At the PET-MAD-S 1.6+D3(BJ) (machine-learned potential) level, HfZrS4 (P-3m1) (+2.4% biaxial strain in the (0001) plane) shows a volume of 23 Å³ per atom. According to PBE+D4, cubic strontium difluoride (Fm-3m) (at p = 2 GPa) has a volume of 16 Å³ per atom. Experimentally, SrF2 (Fm-3m) at ambient pressure has a volume of 15.54 Å³/atom (diffraction). At the PBE+D3(BJ) level, SnSSe (C2/m) shows a volume of 24 Å³ per atom. At the rev-vdW-DF2 level, Cd4SSe3 (Pmm2) shows a volume of 24 Å³ per atom. At the DFT-PBEsol level, Ni3CoSi8 (C2/m) (uniaxial strain ∥ [010]: +1%) shows a volume of 13 Å³ per atom. At the DFT-PBEsol level, Ag3Li (P63/mmc) shows a volume of 16 Å³ per atom. At the DFT-PBE level, BaTiTe3 (P63/mmc) (+1% biaxial strain in the (0001) plane) shows a volume of 33 Å³ per atom. According to DFT-PBE, Zr2Cd (I4/mmm) has a volume of 22 Å³ per atom. According to DFT-PBE, MgZn2O3 (Cmc21) (-1% biaxial strain in the (010) plane) has a volume of 12 Å³ per atom. At the PET-OMat-S (machine-learned potential) level, ordered In0.75Al0.25P0.5As0.5 (Pm) shows a volume of 26 Å³ per atom. At the DFT-PBE level, Pt2Co2SiGe3 (Pm) shows a volume of 15 Å³ per atom. At the DFT-PBE level, ZrTaC2 (P4/mmm) shows a volume of 12 Å³ per atom. According to PET-OMat-S (machine-learned potential), TiTa3Co8 (P-4m2) has a volume of 13 Å³ per atom. At the DFT-r2SCAN level, zinc monoxide (F-43m) (under biaxial strain of +1.5% in the (111) plane) shows a volume of 12 Å³ per atom. In the lab, unstrained ZnO (P63mc) shows a volume of 11.90 Å³/atom (293 K, diffraction). According to MACE-MPA-0+D3(BJ) (machine-learned potential), hafnium(IV) silicate (P63mc) has a volume of 23 Å³ per atom. In experiments on HfSiO4 (I41/amd), the volume is 10.73 Å³/atom (diffraction). At the DFT (LDA) level, ordered Hg0.4Zn0.6Se0.2Te0.8 (Imm2) (under biaxial strain of +1.5% in the (001) plane) shows a volume of 29 Å³ per atom. At the DFT-r2SCAN level, Zr3PbO4F6 (Fm-3m) (at p = 4 GPa) shows a volume of 11 Å³ per atom. According to DFT-PBEsol, CsScSeTe (Pmm2) has a volume of 43 Å³ per atom. According to DFT-PBE, ordered In0.75Ga0.25 (Cmmm) (at p = 1 GPa) has a volume of 25 Å³ per atom. At the DFT (LDA) level, AgGaOS (R3m) shows a volume of 14 Å³ per atom. According to PET-OMat-S (machine-learned potential), VInLi4O6 (Cm) (under biaxial strain of -0.5% in the (001) plane) has a volume of 12 Å³ per atom. At the DFT-PBE level, ordered CdTe0.5Se0.5 (Cm) (uniaxial strain ∥ [010]: -1.5%) shows a volume of 32 Å³ per atom. According to DFT-PBEsol, InNaCs2F6 (Fm-3m) has a volume of 17 Å³ per atom. Experiment gives it a volume of 17.65 Å³/atom (diffraction). According to PBEsol+D3(BJ), cadmium dichloride (R-3m) has a volume of 23 Å³ per atom. In the lab, CdCl2 (R-3m) shows a volume of 24.94 Å³/atom (diffraction).